Calculated properties

At the PET-OMat-S (machine-learned potential) level, Ta3Nb4 (space group I4/mmm) (-1.5% biaxial strain in the (110) plane) shows a mean atomic volume of 18.2 Å³ per atom.

According to DFT (PBEsol), SnPdPt2 (space group P4/mmm) has a mean atomic volume of 15.9 Å³ per atom.

According to r2SCAN meta-GGA, LiNaKSb (space group R3m) has a mean atomic volume of 33.0 Å³ per atom.

At the vdW-DF3-opt1 level, V3Cu2 (space group I4/mmm) (at 6 GPa) shows a mean atomic volume of 12.0 Å³ per atom.

According to HSE06+D3(BJ), MoNbS3Se (space group P3m1) (+1.5% strain applied along the [11-20] axis) has a mean atomic volume of 18.0 Å³ per atom.

At the AM05 level, ZnMnLa2N (space group P4/mmm) shows a mean atomic volume of 20.1 Å³ per atom.

According to PET-OMat-S (machine-learned potential), FeKCsGeTe4 (space group I222) has a mean atomic volume of 37.1 Å³ per atom.

At the TM level, W4TaTi (space group Cmmm) shows a mean atomic volume of 16.1 Å³ per atom.

At the HSE06 hybrid DFT level, AuLaS2 (space group Pnnm) shows a mean atomic volume of 25.8 Å³ per atom.

At the r2SCAN meta-GGA level, AlZnIrTi (space group F-43m) (-1% strain applied along the [111] axis) shows a mean atomic volume of 14.2 Å³ per atom.

Experimentally, Sr3SiO (Pnma) has a volume of 25.54 Å³/atom (diffraction). At the DFT (PBEsol) level, Sr3SiO (space group Imma) shows a mean atomic volume of 24.8 Å³ per atom.

At the HSE06 hybrid DFT level, CuAg2SbS4 (space group I-4) shows a mean atomic volume of 22.8 Å³ per atom.

At the DFT (PBEsol) level, Pd2In4MgSr (space group Immm) shows a mean atomic volume of 22.5 Å³ per atom.

According to r²SCAN+SOC, Y3SbBi2 (space group P-3m1) has a mean atomic volume of 30.9 Å³ per atom.

At the DFT (PBEsol) level, Sc2Si (space group Cmcm) shows a mean atomic volume of 19.8 Å³ per atom.

Experiment gives WS2 (P63/mmc) a volume of 17.68 Å³/atom (diffraction). At the r²SCAN+D3(BJ) level, 2H-WS2 (space group P63/mmc) shows a mean atomic volume of 18.0 Å³ per atom.

At the DFT-LDA level, Ba3STe2 (space group I4/mmm) shows a mean atomic volume of 37.5 Å³ per atom.

In the lab, unstrained Ge2N2O (Cmc21) shows a volume of 13.68 Å³/atom (diffraction). According to r2SCAN meta-GGA, Ge2N2O (space group Cmc2_1) (+2% strain applied along the [010] axis) has a mean atomic volume of 14.0 Å³ per atom.

According to r2SCAN meta-GGA, Zn4NbTi (space group F-43m) has a mean atomic volume of 14.7 Å³ per atom.

According to DFT-LDA, SrPdSb (space group P-6m2) has a mean atomic volume of 25.4 Å³ per atom.

At the DFT (PBEsol) level, In2AgPSe2 (space group I-4m2) (biaxial ε∥ = +1%, (001) plane) shows a mean atomic volume of 26.8 Å³ per atom.

According to GFN1-xTB (tight binding), B3N2P (space group Imm2) (biaxial ε∥ = +1.2%, (100) plane) has a mean atomic volume of 7.9 Å³ per atom.

When CsNO3 (P31) is measured, the volume is 18.00 Å³/atom (diffraction). At the HSE06 hybrid DFT level, cesium nitrate (space group Pmmn) shows a mean atomic volume of 18.5 Å³ per atom.

Measurements on SnSe (Fm-3m) find a volume of 27.27 Å³/atom (diffraction). According to rVV10, SnSe (space group P63mc) has a mean atomic volume of 30.3 Å³ per atom.

According to HSE06 hybrid DFT, Sr2Mg2Ag4Al3In (space group Cm) has a mean atomic volume of 23.4 Å³ per atom.

According to DFT-LDA, CsPbSb (space group R3m) has a mean atomic volume of 40.2 Å³ per atom.

According to HSE06 hybrid DFT, TiZrBe4 (space group Immm) has a mean atomic volume of 12.4 Å³ per atom.

When Sr (Fm-3m) is measured, the volume is 56.32 Å³/atom (diffraction). According to DFT-LDA, Sr (space group Im-3m) has a mean atomic volume of 47.6 Å³ per atom.

At the r2SCAN meta-GGA level, GaAl2P2As (space group P3m1) (+2% uniaxial strain along [11-20]) shows a mean atomic volume of 21.4 Å³ per atom.

At the rVV10 level, Bi2OTe2 (space group C2/m) shows a mean atomic volume of 30.3 Å³ per atom.

At the DFT-LDA level, ZrHfBr8 (space group P2) shows a mean atomic volume of 27.8 Å³ per atom.

According to HSE06 hybrid DFT, HgLi2GeS2Te2 (space group Fmm2) has a mean atomic volume of 26.0 Å³ per atom.